MoVS<sub>3</sub>Se [Pmm2, No. 25], neutral interstitial Cu (Cu<sub>i</sub>), relative to the pure elements, supercell of 24 atoms; DFT-LDA (remark: doubtful: it includes the strain energy of another functional's geometry); formation energy: -0.7 eV
Mn3Sb, (111) film, about 9 Å thick, with Rh for the outermost Mn; DFT-LDA; work function: 4.7 eV
Ir3Co2 [R-3m], (10-11) surface, 4.6 Å film; DFT (r2SCAN); surface energy: 2.8 J/m2
NiAs-type CoSb, Sn replacing Sb (Sn<sub>Sb</sub>), 1 of 16 replaced; DFT (r2SCAN); substitution energy: 0.2 eV
Sc2CuGa2 [P4/mbm]; DFT (PBEsol); lowest optical phonon at the zone centre (negative if imaginary): 62.08 cm⁻¹
WMoRuRh [Pmmm, No. 47], neutral Ru-on-W antisite defect (Ru<sub>W</sub>), 32 atoms per supercell; DFT (PBEsol); density of states within about 0.4 eV of the Fermi level: 0.774 states/eV per atom
lautite (CuAsS) [Pnma, No. 62], (110) surface plane, 5.3 Å thick film; DFT (r2SCAN); electron affinity: 4.9 eV
SnGa<sub>2</sub>O<sub>4</sub> [Ama2, No. 40], N replacing O (N<sub>O</sub>) (site 1 of 3), 1 of 24 replaced; DFT (r2SCAN); net spin moment of the cell: 1 μB; largest spin moment on one atom: 0.374 μB
Nb<sub>3</sub>S<sub>4</sub> [P6<sub>3</sub>/m, No. 176], Li replacing Nb (Li<sub>Nb</sub>), 1 of 12 replaced; hybrid DFT (HSE06); density of states within about 0.4 eV of the Fermi level: 0.265 states/eV per atom
FeSi-type PtAl, Cr replacing Al (Cr<sub>Al</sub>), 1 of 16 replaced; AM05 (remark: doubtful: it includes the strain energy of another functional's geometry); substitution energy: 2.5 eV
CsRbAg<sub>2</sub>HfSe<sub>4</sub> [P2, No. 3], Bi replacing Hf (Bi<sub>Hf</sub>), 1 of 4 replaced; DFT (r2SCAN); substitution energy: 5.2 eV
ScAg<sub>3</sub>P<sub>2</sub>O<sub>8</sub> [C2/m, No. 12]; DFT (r2SCAN); mean electron effective mass: 0.61 m_e
InAlAsSb [P3m1, No. 156], Sn replacing In (Sn<sub>In</sub>) (next to 1 As and 3 Sb), 1 of 8 replaced; PET-OMat-S (machine-learned potential); substitution energy: 0.3 eV
Mg2Cd3ZnTe6 [Cm]; DFT (r2SCAN); lattice constant a: 15.12 Å; lattice constant b: 4.557 Å; lattice constant c: 12.94 Å; β of the conventional cell: 115.2 °
Sr<sub>2</sub>SnO<sub>4</sub> [P4<sub>2</sub>/ncm, No. 138], Rh replacing Sr (Rh<sub>Sr</sub>), 1 of 8 replaced; hybrid DFT (HSE06); lattice constant a: 5.775 Å; lattice constant c: 12.44 Å; change in volume per atom: -0.111 %
Ba<sub>2</sub>IrCuO<sub>6</sub> [I4/m, No. 87], Sr replacing Ba (Sr<sub>Ba</sub>), 1 of 6 replaced; DFT (r2SCAN) (remark: not the ground state; doubtful: two programs disagree under PBEsol); density of states within about 0.4 eV of the Fermi level: 0.330 states/eV per atom; spin polarisation near the Fermi level: 51.13 %; net spin moment of the cell: 11.74 μB; largest spin moment on one atom: 1.289 μB
PdAu<sub>9</sub>Ag<sub>2</sub> [P4/mmm, No. 123], neutral Au-site vacancy (V<sub>Au</sub>) (site 3 of 4), 24 atoms per supercell; hybrid DFT (HSE06); density of states within about 0.4 eV of the Fermi level: 0.237 states/eV per atom
(010) Mg<sub>5</sub>Rh<sub>6</sub>Bi surface [Cmmm, No. 65], 13.2 Å thick film; r²SCAN+SOC; computed band gap: 0.0 eV
CsLiHgSe<sub>2</sub> [I-4m2, No. 119], Mg replacing Li (Mg<sub>Li</sub>), 1 of 5 replaced; hybrid DFT (HSE06); computed widest gap near the Fermi level: 1.621 eV; computed gap between filled and empty levels: 0.000 eV
(100) LaTaGe surface [P4/nmm, No. 129], 6.1 Å thick film; DFT (r2SCAN); surface energy: 1.6 J/m2
hcp Co [P6<sub>3</sub>/mmc, No. 194]; r²SCAN+rVV10; density of states within about 0.4 eV of the Fermi level: 0.817 states/eV per atom; spin polarisation near the Fermi level: -66.98 %; largest spin moment on one atom: 1.788 μB; vs experimental value: ordered moment 1.71 μB (powder, for Co)
Sr<sub>3</sub>Cu<sub>2</sub>Ge<sub>3</sub> [Cmcm, No. 63]; DFT (PBEsol); bulk modulus: 48 GPa
Li<sub>3</sub>TaO<sub>4</sub> [P2/c, No. 13], neutral Li-site vacancy (V<sub>Li</sub>) (site 1 of 6), 48 atoms per supercell; SCAN; computed widest gap near the Fermi level: 4.006 eV; computed gap between filled and empty levels: 0.635 eV; vs experimental value: undoped Li3TaO4 (alloy, Fm-3m): band gap 4.65 eV
CoMoP<sub>2</sub> [P6<sub>3</sub>/mmc, No. 194], neutral Mo-on-P antisite defect (Mo<sub>P</sub>), relative to the pure elements, supercell of 32 atoms; r²SCAN+rVV10; formation energy: 3.5 eV
TaNb2Al [P4/mmm], (110) surface, 11.9 Å film; r²SCAN+SOC; surface energy: 2.3 J/m2
(001) W<sub>2</sub>Pt<sub>4</sub>Ni<sub>3</sub> surface [C2/m, No. 12], 15.1 Å thick film; DFT (PBEsol); work function: 5.1 eV
γ-MoC [P-6m2, No. 187]; DFT (r2SCAN); lattice constant a: 2.911 Å; lattice constant c: 2.817 Å; vs experimental value: a = 2.898, c = 2.809 Å (γ, hexagonal, possibly oxygen-stabilised)
(10-10) Y<sub>3</sub>PtAl<sub>3</sub>Ge<sub>2</sub> surface [P-62m, No. 189], 6.0 Å thick film; r²SCAN+D3(BJ)+SOC; density of states within about 0.2 eV of the Fermi level: 0.292 states/eV per atom
CaNiAgGe [P4/nmm, No. 129]; GAM; density of states within about 0.4 eV of the Fermi level: 0.611 states/eV per atom
Co<sub>3</sub>NiCu<sub>3</sub> [Imm2, No. 44]; DFT (r2SCAN); bulk modulus: 189 GPa
LuH2Br, neutral Br vacancy in a sheet, 32-atom cell; hybrid DFT (HSE06); ionization energy: 4.4 eV
Cs<sub>4</sub>TeHI [I4mm, No. 107], neutral Cs-site vacancy (V<sub>Cs</sub>) (next to 1 H), relative to the pure elements, supercell of 35 atoms; DFT (r2SCAN); formation energy: 2.7 eV